Experiment gives BaTiO3 (P4mm) a density of 5.9 g/cm³ (single crystal, given as specific gravity) and a = 4.01 Å.
Q: What does DFT (PBE) give for tetragonal perovskite barium titanate?
A: The mass per unit volume is 5.734 g/cm3, the mean NN distance is 2.093 Å, the cell length a is 3.996 Å, the lattice parameter c is 4.228 Å and the average distance from the Ba site to its 8 nearest neighbors is 2.827 Å.

Experiment gives Ge3N4 (Fd-3m) a density of 6.57 g/cm³ (γ, spinel) and a = 8.213 Å (γ, spinel).
Q: What does DFT (PBE) give for γ-Ge3N4 (Fd-3m)?
A: The mass per unit volume is 6.331 g/cm3, the mean NN distance is 1.945 Å, the cell length a is 8.314 Å and the minimum pair distance r_min around Ge sites is 1.919 Å.

Q: What does DFT (PBEsol) give for I6 Na2 Pd1 (Fm-3m, cubic)?
A: The mass per unit volume is 4.760 g/cm3, the mean NN distance is 2.923 Å, the cell length a is 10.84 Å and the average distance from the Na site to its 12 nearest neighbors is 3.834 Å.

Q: What does DFT (PBE) give for Cl4 Mg1 Zn1 (I4_1/amd, tetragonal)?
A: The mass per unit volume is 3.031 g/cm3, the mean NN distance is 2.737 Å, the cell length a is 6.330 Å, the lattice parameter c is 12.66 Å and the average distance from the Cl site to its 4 nearest neighbors is 2.741 Å.

Q: What does DFT (PBE) give for I1 O6 Pb2 Rb1 (Fm-3m, cubic)?
A: The mass per unit volume is 7.067 g/cm3, the mean NN distance is 2.205 Å, the cell length a is 8.791 Å and the average distance from the Rb site to its 6 nearest neighbors is 2.494 Å.

Task: estimate the DFT (PBEsol) result for Au3 Bi2 Pd2 Si3 (P2/m, monoclinic).
Answer: mass per unit volume 11.27 g/cm3, mean NN distance 2.557 Å, cell length a 5.792 Å, cell length b 3.742 Å, lattice parameter c 9.337 Å and ∠(a, c) of the conventional cell 108.0 deg

Task: estimate the DFT (PBEsol) result for Ga2 N6 Sc1 Y3 (Cm, monoclinic).
Answer: mass per unit volume 5.048 g/cm3, mean NN distance 2.058 Å, cell length a 12.19 Å, cell length b 3.565 Å, lattice parameter c 8.165 Å and ∠(a, c) of the conventional cell 97.09 deg

Q: What does rev-vdW-DF2 give for Mo1 S4 V1 (P-6m2, hexagonal)?
A: The mass per unit volume is 4.366 g/cm3, the mean NN distance is 2.379 Å, the cell length a is 3.164 Å, the lattice parameter c is 12.07 Å and the average distance from the S site to its 3 nearest neighbors is 2.379 Å.

Task: estimate the DFT (PBEsol) result for Fe1 Li1 S2 (C2/m, monoclinic).
Answer: mass per unit volume 3.831 g/cm3, mean NN distance 2.334 Å, cell length a 5.837 Å, cell length b 3.381 Å, lattice parameter c 5.575 Å and ∠(a, c) of the conventional cell 90.10 deg

Task: estimate the DFT (PBE) result for Bi1 Ga1 Mn2 Pt2 (R3m, rhombohedral) (spins alternating (0001) planes).
Answer: mass per unit volume 10.75 g/cm3 and mean NN distance 2.600 Å

Q: What does DFT (PBEsol) give for MnHgTe2 (P-4m2) (remark: not the ground state)?
A: The mass per unit volume is 6.567 g/cm3, the mean NN distance is 2.725 Å, the cell length a is 4.526 Å, the lattice parameter c is 6.304 Å and the average distance from the Mn site to its 4 nearest neighbors is 2.691 Å.

Task: estimate the DFT (PBE) result for Li3Ni4NbO8 (C2/m) (spins alternating (110) planes).
Answer: mass per unit volume 5.330 g/cm3 and mean NN distance 2.049 Å

Task: estimate the DFT (PBE) result for Fe2 Se1 Te1 (P3m1, trigonal).
Answer: mass per unit volume 7.082 g/cm3, mean NN distance 2.613 Å, cell length a 3.770 Å, lattice parameter c 6.064 Å and average distance from the Fe site to its 7 nearest neighbors 2.667 Å

Measurements on LuNi2B2C (I4/mmm) find a = 3.462 Å (298 K).
Q: What does DFT (PBEsol) give for lutetium nickel borocarbide (I4/mmm, tetragonal)?
A: The mass per unit volume is 8.784 g/cm3, the mean NN distance is 1.834 Å, the cell length a is 3.434 Å, the lattice parameter c is 10.45 Å and the average distance from the Lu site to its 4 nearest neighbors is 2.428 Å.

Q: What does DFT (PBEsol) give for S5 Ta2 (Cmmm, orthorhombic)?
A: The mass per unit volume is 5.201 g/cm3, the mean NN distance is 2.370 Å, the cell length a is 4.854 Å, the cell length b is 14.55 Å, the lattice parameter c is 4.722 Å and the mean first-shell distance at the S site is 2.404 Å.

Q: What does DFT (PBEsol) give for Nb1 Si1 (Cmmm, orthorhombic)?
A: The mass per unit volume is 6.514 g/cm3, the mean NN distance is 2.582 Å, the cell length a is 3.519 Å, the cell length b is 4.639 Å, the lattice parameter c is 3.779 Å and the average distance from the Nb site to its 12 nearest neighbors is 2.828 Å.

Task: estimate the DFT (PBEsol) result for O5 Sb1 Ta1 (P2/m, monoclinic).
Answer: mass per unit volume 6.653 g/cm3, mean NN distance 1.929 Å, cell length a 3.851 Å, cell length b 3.813 Å, lattice parameter c 13.03 Å and ∠(a, c) of the conventional cell 93.16 deg

Q: What does DFT (PBEsol) give for O2 Sn1 Zn1 (P3m1, trigonal) (remark: doubtful)?
A: The mass per unit volume is 6.054 g/cm3.

When CaH2 (Pnma) is measured, the density is 1.902 g/cm³ (orthorhombic) and a = 5.97, b = 3.602, c = 6.834 Å (150 K, diffraction, on the paper's own axes).
Q: What does DFT (PBEsol) give for cotunnite-type CaH2 (Pnma)?
A: The mass per unit volume is 2.043 g/cm3, the mean NN distance is 2.267 Å, the cell length a is 5.806 Å, the cell length b is 3.530 Å, the lattice parameter c is 6.678 Å and the average distance from the Ca site to its 9 nearest neighbors is 2.372 Å.

Q: What does DFT (PBEsol) give for Ag1 Ba2 Sb1 (Fm-3m, cubic) (-1.5% biaxial strain in the (001) plane)?
A: The mass per unit volume is 6.176 g/cm3, the mean NN distance is 3.532 Å, the smallest first-neighbour distance of antimony is 3.532 Å, the distance from antimony to the furthest atom in its first coordination sphere is 3.532 Å and the perpendicular strain ε⊥ along the (001) normal is 1.052 %.

Measurements on CoSi (B20, P213) find a density of 6.5 g/cm³.
Task: estimate the DFT (PBE) result for cobalt monosilicide (Pnma, orthorhombic).
Answer: mass per unit volume 6.201 g/cm3, mean NN distance 2.281 Å, cell length a 5.332 Å, cell length b 2.914 Å, lattice parameter c 5.999 Å and average distance from the Co site to its 10 nearest neighbors 2.501 Å

Task: estimate the DFT (PBEsol) result for Cr1 H6 Rb3 (I4/mmm, tetragonal).
Answer: mass per unit volume 3.133 g/cm3, mean NN distance 2.048 Å, cell length a 5.911 Å, lattice parameter c 9.542 Å and mean first-shell distance at the H site 1.733 Å

Experimentally, CaNi2 (Fd-3m) has a = 7.241 Å (297 K, powder XRD).
Q: What does DFT (PBE) give for C15 CaNi2 (Fd-3m)?
A: The mass per unit volume is 5.600 g/cm3, the mean NN distance is 2.693 Å, the cell length a is 7.202 Å and the average distance from the Ni site to its 6 nearest neighbors is 2.546 Å.

Task: estimate the DFT (PBE) result for Hf1 Se8 Ti1 V2 (Cmm2, orthorhombic).
Answer: mass per unit volume 5.792 g/cm3, mean NN distance 2.485 Å, cell length a 8.721 Å, cell length b 8.752 Å, lattice parameter c 7.212 Å and average distance from the Se site to its 3 nearest neighbors 2.550 Å